{"compound": "Heusler Co2FeGe", "space_group": "Fm-3m", "method": "HSE06", "volume [Å^3/atom]": 11.7}
{"compound": "VRe7", "space_group": "P4/mmm", "method": "PET-OMat-S (machine-learned potential)", "volume [Å^3/atom]": 14.9}
{"compound": "nickel", "space_group": "Fm-3m, cubic", "system": "under biaxial strain of +0.5% in the (110) plane", "method": "PBEsol", "volume [Å^3/atom]": 10.4, "experimental value": "unstrained Ni (Fm-3m): volume = 10.94 Å³/atom (293 K, diffraction)"}
{"compound": "Cd4Cu2S5O", "space_group": "C2/m", "method": "r2SCAN", "remark": "doubtful: it relaxed to a cell whose proportions differ from the given one's by over 8%", "volume [Å^3/atom]": 18.7}
{"compound": "Sr2Ni4Mg3Zn3", "space_group": "P2/m, monoclinic", "method": "PET-OMat-S (machine-learned potential)", "volume [Å^3/atom]": 18.7}
{"compound": "MgAl2N", "space_group": "P63/mmc, hexagonal", "method": "SevenNet-0 (machine-learned potential)", "remark": "doubtful: it relaxed to a cell whose proportions differ from the given one's by over 8%", "volume [Å^3/atom]": 14.6}
{"compound": "mercury telluride", "space_group": "F-43m, cubic", "system": "under biaxial strain of -1% in the (110) plane", "method": "PET-MAD-S 1.6 (machine-learned potential)", "volume [Å^3/atom]": 35.3, "experimental value": "unstrained HgTe (F-43m): volume = 33.50 Å³/atom (diffraction)"}
{"compound": "BaSrH2Br4", "space_group": "P1, triclinic", "system": "ordering with P1 symmetry, 67% of pairs unlike", "method": "HSE06", "volume [Å^3/atom]": 28.9}
{"compound": "LaCoGe3", "space_group": "I4mm, tetragonal", "method": "SevenNet-l3i5 (machine-learned potential)", "volume [Å^3/atom]": 18.9, "experimental value": "volume = 18.67 Å³/atom (diffraction)"}
{"compound": "Ti4MoCN2", "space_group": "P-6m2, hexagonal", "method": "PBEsol", "volume [Å^3/atom]": 11.3}
{"compound": "Hf2TiO5", "space_group": "Cmc21, orthorhombic", "system": "4 GPa", "method": "MACE-MPA-0 (machine-learned potential)", "volume [Å^3/atom]": 13.0}
{"compound": "NiB4", "space_group": "R-3m, rhombohedral", "system": "under biaxial strain of -1.6% in the (0001) plane", "method": "r2SCAN", "volume [Å^3/atom]": 7.1}
{"compound": "LaCrC2", "space_group": "Amm2, orthorhombic", "system": "magnetic configuration: parallel", "method": "SOGGA", "volume [Å^3/atom]": 14.0}
{"compound": "CdHg3MgSe5", "space_group": "Imm2", "system": "at 1.5 GPa", "method": "r2SCAN", "volume [Å^3/atom]": 28.0}
{"compound": "Ti2Ag3", "space_group": "I4/mmm", "method": "PBEsol", "volume [Å^3/atom]": 16.6}
{"compound": "HfW2N3", "space_group": "P21/m, monoclinic", "method": "HSE06", "volume [Å^3/atom]": 10.5}
{"compound": "KTlI2", "space_group": "R-3m, rhombohedral", "method": "vdW-DF-cx", "volume [Å^3/atom]": 43.2}
{"compound": "PbNb2O2F8", "space_group": "P-1", "method": "rev-vdW-DF2", "volume [Å^3/atom]": 18.3}
{"compound": "Cu3Se2", "space_group": "R32, rhombohedral", "system": "16 GPa", "method": "PET-MAD-S 1.6 (machine-learned potential)", "volume [Å^3/atom]": 14.5, "experimental value": "Cu3Se2 (P-421m) at ambient pressure: volume = 17.54 Å³/atom (diffraction)"}
{"compound": "V3NbAl2N2", "space_group": "P3m1, trigonal", "system": "under biaxial strain of +3% in the (11-20) plane", "method": "PET-OMat-S (machine-learned potential)", "volume [Å^3/atom]": 13.0}
{"compound": "Hg2Be2SeTe3", "space_group": "P3m1", "system": "+0.8% biaxial strain in the (10-10) plane", "method": "PET-OMAD-S (machine-learned potential)", "volume [Å^3/atom]": 26.8}
{"compound": "Ta2WCo5", "space_group": "Pmmm, orthorhombic", "system": "8 GPa", "method": "r2SCAN", "volume [Å^3/atom]": 12.2}
{"compound": "In3Ga2BP6", "space_group": "P3m1, trigonal", "method": "PET-OMAD-S (machine-learned potential)", "volume [Å^3/atom]": 21.2}
{"compound": "ZrSiS4", "space_group": "I41/amd, tetragonal", "method": "HSE06", "volume [Å^3/atom]": 21.0}